Ni3Sn4 (C2/m): theory against experiment

### Resistivity at 300 K
| source | value | notes |
|---|---|---|
| experiment | 28.5 μΩ cm | polycrystal, 295 K, van der Pauw |
| experiment | 30 μΩ cm | - |
| r2SCAN | 13 μΩ cm | calculated |
| PBEsol + SOC | 13 μΩ cm | calculated |

### Poisson's ratio
| source | value | notes |
|---|---|---|
| experiment | 0.33 | monoclinic |
| PBEsol | 0.294 | calculated |
| r²SCAN0 | 0.292 | calculated |
| PBE0 | 0.296 | calculated |
| RPBE | 0.29 | calculated |
| LDA | 0.298 | calculated |
| r2SCAN | 0.289 | calculated |
| HSE06 | 0.293 | calculated |
| BEEF-vdW | 0.288 | calculated |
| LAK | 0.277 | calculated |
| vdW-DF3-opt2 | 0.295 | calculated |
| r²SCANh | 0.289 | calculated |
| PBE | 0.292 | calculated |
| rVV10 | 0.297 | calculated |
| r²SCAN+rVV10 | 0.289 | calculated |

### Lattice thermal conductivity at 300 K
| source | value | notes |
|---|---|---|
| experiment | 0.196 W/(cm K), or 19.6 W/(m K) | thermal conductivity, monoclinic |
| r2SCAN | 3.9 W/(m K) | calculated |